Calculated properties

Cd2ZnS2Se (P3m1), neutral Se vacancy (site 2 of 2), 36-atom cell; GGA-PBEsol; mean outward shift of the defect site's first shell of neighbours: -0.384 Å; largest shift of a host atom: 0.604 Å
TaGe2 (Fddd, #70), (001) facet, d_slab = 8.9 Å; GGA-PBE (remark: doubtful: it includes the strain energy of another functional's geometry); surface energy: 1.5 J/m2
ZnGeN2 (P3m1), neutral Zn-on-Ge antisite, 36-atom cell; GGA-PBEsol (remark: doubtful); net spin moment of the cell: 0.115 μB; largest spin moment on one atom: 0.024 μB
TaVC (P3m1, #156); r²SCAN; density of states within about 0.4 eV of the Fermi level: 0.417 states/eV per atom
MgInPt2Zn2 (Imm2); r²SCAN; density of states within about 0.4 eV of the Fermi level: 0.271 states/eV per atom
NaLaZr2O6 (Imm2, #44), bromine at the oxygen position (Br_{O}) (site 2 of 3), 1/18 substitution; GGA-PBE (remark: doubtful: it includes the strain energy of another functional's geometry); substitution energy: 4.8 eV
Al4C2Si (R-3m), (11-20) surface, 8.9 Å film; GGA-PBE; surface energy: 1.1 J/m2
Mo3InTe3 (P6_3/m, #176), (0001) facet, d_slab = 6.9 Å; GGA-PBE; mean distance to the nearest neighbour: 2.787 Å; distance between the film's outermost nuclei: 4.809 Å; shortest distance between two atoms: 2.454 Å
NiRu2Al3 (P-3m1, #164); PW91 (remark: doubtful: it includes the strain energy of another functional's geometry); energy of formation: -0.7 eV/atom
NiFe (Cccm, #66); GGA-PBE; calculated band gap: 0.0 eV
Fe5Ni (Cmmm, #65); LDA (remark: doubtful: it includes the strain energy of another functional's geometry); energy of formation: 0.1 eV/atom
marcasite-type RuSb2, (100) facet, d_slab = 12.0 Å; GGA-PBE; mean distance to the nearest neighbour: 2.603 Å; distance between the film's outermost nuclei: 11.25 Å; shortest distance between two atoms: 2.559 Å
GeC (P-6m2, #187), sheet, 2-layer-thick film; AM05 (remark: doubtful); electron affinity: 2.9 eV
fcc Ir (Fm-3m, #225); GGA-PBE; density of states within about 0.2 eV of the Fermi level: 0.938 states/eV per atom; mean Fermi velocity: 7.754 10⁵ m/s
HfTiN2 (P2/m, #10); rev-vdW-DF2; density of states within about 0.4 eV of the Fermi level: 0.379 states/eV per atom
KNa4Ba (P-6m2, #187); SCAN; density of states within about 0.4 eV of the Fermi level: 0.717 states/eV per atom
GaAl3O6 (R-3, #148), (11-20) facet, d_slab = 7.3 Å; GGA-PBE; calculated smallest direct gap: 3.076 eV; vs observed: GaAl3O6 (alloy, R-3c): band gap = 7.88 eV (film, XPS energy-loss onset)
Mg3Zn2O5 (C2/m); HSE; calculated widest gap near the Fermi level: 4.631 eV; calculated gap between filled and empty levels: 4.631 eV
anti-rutile Ti2N, neutral interstitial hydrogen atom (H_{i}), simulation box of 24 atoms; LDA; density of states within about 0.4 eV of the Fermi level: 0.501 states/eV per atom
AgPd3Zn4 (R-3m); GGA-PBEsol; volume: 14 Å³/atom
wurtzite CdTe, (10-10) facet, d_slab = 8.1 Å; LDA; electron affinity: 4.3 eV; vs observed: CdTe (F-43m): electron affinity = 4.28 eV (p-type)
Si2GeO6 (C222); HSE; calculated band gap: 6.5 eV
Sc3AlGaN5 (Cmcm, #63); PET-OMAD-S (machine-learned potential); volume: 10 Å³/atom
HfAl, (11-20) film, thickness ≈ 8 Å; GGA-PBE; lattice constant a: 4.850 Å; lattice constant b: 5.304 Å; mean distance to the nearest neighbour: 2.849 Å; height between the outermost atoms: 5.912 Å